Computed values

Calculations on RuCoNiSi6 (I4mm) with optB86b-vdW yield a calculated band gap E_g of 0.00 eV. With PBE+D3(BJ), we obtain for Al2TeSe (R3m) a calculated band gap E_g of 0.83 eV. Calculations on Sc2In3Al2N7 (R3m) with GGA-PBEsol yield a calculated band gap E_g of 1.67 eV. With GGA-PBEsol, we obtain for BaSrZr2O6 (Imm2) (under biaxial strain of -1% in the (010) plane) a calculated band gap E_g of 3.58 eV. With PBE+D3, we obtain for InGaAsSb (Pm) (shear strain of +1.5% between the [100] and [010] directions) a calculated band gap E_g of 0.00 eV. With GLLB-SC, we obtain for a 2D sheet of InTe a calculated band gap E_g of 2.27 eV. With r2SCAN0, we obtain for MgSnTa2O8 (Amm2) a calculated band gap E_g of 4.71 eV. With HSE06@PBE, we obtain for SiO2 (P6_222) (under biaxial strain of -2.4% in the (0001) plane) a calculated band gap E_g of 7.46 eV. In the lab, unstrained SiO2 (α-quartz, P3121) shows a band gap of 8.9 eV. With WC, we obtain for AuSbTe2 (R3m) a calculated band gap E_g of 0.00 eV. Calculations on a sheet of VCrCl6 (-0.5% uniaxial strain in its plane, at right angles to a shortest lattice vector) with GGA-PBEsol (remark: doubtful: the cells may differ in a second way, such as a distortion that only some of them made, so their differences needn't come from the stated change) yield a calculated band gap E_g of 0.00 eV. Calculations on In3Au2AlSb6 (C222) (at the lattice parameters of In3Ga2AlSb6) with HSEsol yield a calculated band gap E_g of 0.00 eV. With SCAN, we obtain for Ba2NbSnO6 (Fm-3m) (at 6 GPa) a calculated band gap E_g of 0.00 eV. Calculations on rock-salt RbH (Fm-3m) with HSE06 yield a calculated band gap E_g of 3.88 eV. In the lab, it shows a band gap of 4.91 eV (powder, optical transmission). With GGA-PBEsol, we obtain for chalcopyrite CuGaSe2 (-1% uniaxial strain parallel to [110]) a calculated band gap E_g of 0.15 eV. Measurements on unstrained CuGaSe2 (chalcopyrite, I-42d) find a band gap of 1.68 eV. Calculations on BAl2N2As (I-4m2) with rev-vdW-DF2 yield a calculated band gap E_g of 0.00 eV. Calculations on InGa2AlO6 (Cm) with HSE06@PBE yield a calculated band gap E_g of 3.80 eV. Calculations on Na2TaNbO6 (R3) with HSE06@PBE yield a calculated band gap E_g of 4.70 eV. With revTPSS, we obtain for FeCoNi2B4 (Pm) (-3.6% uniaxial strain parallel to [100]) a calculated band gap E_g of 0.00 eV. With r2SCAN+rVV10, we obtain for Si3C2Ge (Imm2) a calculated band gap E_g of 0.00 eV. With HSEsol, we obtain for TeSe5 (C2) (ordered C2 structure with 17% unlike-atom pairs) a calculated band gap E_g of 0.80 eV. Calculations on Zn2As2O7 (C2/m) with HSE06@PBE yield a calculated band gap E_g of 4.10 eV. Calculations on a 2D sheet of GeBi2Te4 (+1% in-plane biaxial strain) with HSE06 yield a calculated band gap E_g of 0.62 eV. Calculations on Zn2NiO3 (P-3m1) with r²SCAN yield a calculated band gap E_g of 1.62 eV. Calculations on WSeTe (P6_3mc) with r2SCAN+D3(BJ) yield a calculated band gap E_g of 0.93 eV. Calculations on CoPdNi2Ge4 (Pm) (under biaxial strain of -1.2% in the (001) plane) with GGA-PBEsol yield a calculated band gap E_g of 0.00 eV. Calculations on GdNi5 (P6/mmm) (-1.5% uniaxial strain parallel to [11-20]) with TPSS yield a calculated band gap E_g of 0.00 eV. With HSE06@PBE, we obtain for pyrite-type MgTe2 (Pa-3) (+1.5% equibiaxial strain in (111), other strain components zero) a calculated band gap E_g of 1.84 eV. Calculations on CsCuI3 (P6_3/mmc) with PBEsol+D3(BJ) yield a calculated band gap E_g of 0.00 eV. With GW (G0W0@LDA), we obtain for SnSiO4 (F-43m) a calculated band gap E_g of 6.24 eV. With HSE06, we obtain for ThZnSe3 (Cmcm) (on the lattice of ThMnSe3) a calculated band gap E_g of 1.67 eV. With PBE0+D4, we obtain for zinc-blende AlN (-1% uniaxial strain parallel to [001]) a calculated band gap E_g of 5.19 eV. When unstrained AlN (zincblende, F-43m) is measured, the band gap is 5.4 eV (0 K). Calculations on In6Se7 (P21/m) (+2% uniaxial strain along [100]) with GGA-PBE (remark: doubtful: the gap is so narrow that the bands may be crossed or inverted) yield a calculated band gap E_g of 0.14 eV. In the lab, unstrained In6Se7 (P21/m) shows a band gap of 0.77 eV (20 K, microtransmittance).